- Ge2N2O [Cmc2_1], (001) biaxial strain, ε = -0.8%: PBEsol E(ε) − E(0) 1.265 meV/atom, direction-averaged in-plane stress σ_ip (positive for tension) -1.571 GPa
- HfVMn intermetallic [Imma]: PBEsol V/N 14.6 Å³ per atom
- Zr5Co4Ni intermetallic [P4/mmm]: PBE heat of formation -0.32 eV atom⁻¹
- magnesium zinc oxide (Mg2Zn3O5) [Cm], (001) biaxial strain, ε = +1.2%: MACE-MPA-0 (machine-learned potential) V/N 12.4 Å³ per atom
- hafnium zirconium nitride (Hf5ZrN6) [P2/m]: SCAN (remark: doubtful: it includes the strain energy of another functional's geometry) heat of formation -1.97 eV atom⁻¹
- Ag5Cu2Al5 intermetallic [P3m1], strained +3% in shear between [1-100] and [11-20]: rev-vdW-DF2 τ_shear 0.190 GPa
- magnesium chromium fluoride (MgCrF5) [C2/c]: PBE+U maximum local spin moment 2.900 μB
- tantalum ruthenium phosphide (TaRuP2) [Pmm2]: PET-MAD-S 1.6 (machine-learned potential) heat of formation -0.63 eV atom⁻¹
- hcp Co [P63/mmc]: PBEsol minimum optical phonon frequency ω_min at the Γ point (imaginary modes negative) 161.9 cm⁻¹
- CoPdOS [R3m]: SevenNet-l3i5 (machine-learned potential) shear modulus (VRH average) 33.05 GPa, Young's modulus E in the Hill approximation 91.99 GPa, C11 161.9 GPa, C12 114.1 GPa, C13 87.45 GPa, C33 460.0 GPa
- Zn2SSe [P3m1]: Stillinger-Weber (force field) V/N 21.3 Å³ per atom
- indium aluminum antimonide (InAl5Sb6) [P31m], (10-10) biaxial strain, ε = -1.2%: AM05 harmonic mean of the directional hole effective masses 0.189 m_e, E(ε) − E(0) 2.852 meV/atom, direction-averaged in-plane stress σ_ip (positive for tension) -1.263 GPa
- potassium sodium nickel fluoride (KNaNiF4) [Fmm2], (110) biaxial strain, ε = +2%: r2SCAN largest K–ligand distance in the first coordination shell 2.848 Å, lattice strain perpendicular to the (110) planes -1.614 %
- cementite-type trinickel carbide: rSCAN density of states N(E) averaged over approximately E_F ± 0.4 eV 0.636 states/eV per atom
- lead tin tantalum oxide (Pb4Sn2Ta2O13) [Imm2]: PBE harmonic mean of the directional hole effective masses 1.212 m_e
- EuNi2As2 [I4/mmm]: SevenNet-l3i5 (machine-learned potential) V/N 17.1 Å³ per atom
- Ni3AgCu2Sn2 intermetallic [Cmmm]: PBE density of states N(E) averaged over approximately E_F ± 0.4 eV 0.514 states/eV per atom
- rubidium gallium vanadium fluoride (Rb4GaVF12) [P-3m1], uniaxial [0001] strain of +1.5%: PBE (remark: doubtful) harmonic mean of the directional hole effective masses 6.348 m_e
- A-type scandium sesquioxide: PBE V/N 11.3 Å³ per atom; vs experiment: Sc2O3 (Ia-3): volume 11.80 Å³/atom (diffraction)
- Sr2ZrRuO6 [I4/m]: r2SCAN spin polarization near the Fermi level -100 %, maximum local spin moment 1.462 μB
- Ti2C [R-3m]: PBEsol lattice constant a 3.053 Å, c 14.32 Å, density 4.645 g/cc, mean distance to the closest neighbouring atom 2.095 Å
- SnO2 [C2/m]: HSE06 calculated band gap E_g 2.42 eV; vs experiment: SnO2 (tetragonal): band gap 3.6 eV (bulk value)
- Tl2Ag2AsCl [Pmn2_1], uniaxial [001] strain of +1%: RPBE density of states N(E) averaged over approximately E_F ± 0.4 eV 0.122 states/eV per atom
- mercury zinc telluride (Hg2ZnTe3) [I-4m2]: PET-OMat-S+D3(BJ) (machine-learned potential) bulk modulus K 42 GPa
- silver copper iodide (Ag3CuI4) [P-43m], (110) biaxial strain, ε = +2.4%: MACE-MPA-0 (machine-learned potential) V/N 35.0 Å³ per atom
- Sn2Si3Ge5 [Imm2], +3% uniaxial strain along [010], other dimensions held: vdW-DF-cx E(ε) − E(0) 8.251 meV/atom, uniaxial stress (tension positive) 3.410 GPa
- Ti7HfSi7Ge [Pm]: PBEsol V/N 14.9 Å³ per atom
- scandium aluminum phosphide (Sc5Al2P7) [C2/m]: r2SCAN lattice constant a 11.79 Å, lattice constant b 5.273 Å, c 8.257 Å, density 3.232 g/cc, mean distance to the closest neighbouring atom 2.564 Å, conventional unit-cell parameter β 97.44 degrees
- hexagonal close-packed thulium, uniaxial [11-20] strain of -1%: PET-OMat-S (machine-learned potential) E(ε) − E(0) 0.527 meV/atom, uniaxial stress (tension positive) -0.577 GPa
- Fe3SeTe2 [P4mm]: PBE+D3(BJ) lattice constant a 3.564 Å, c 18.23 Å, density 7.196 g/cc, mean distance to the closest neighbouring atom 2.471 Å, shortest bond length from Te to its first coordination sphere 2.562 Å, largest Te–ligand distance in the first coordination shell 2.572 Å
- titanium monoaluminide [P-6m2], (0001) biaxial strain, ε = +1%: PBE (remark: without LO-TO splitting) top zone-centre optical mode 338 cm⁻¹
- Mo4SSeTe6, free-standing 2D crystal, +3% equibiaxial in-plane strain: r2SCAN density of states N(E) averaged over approximately E_F ± 0.2 eV 0.266 states/eV per atom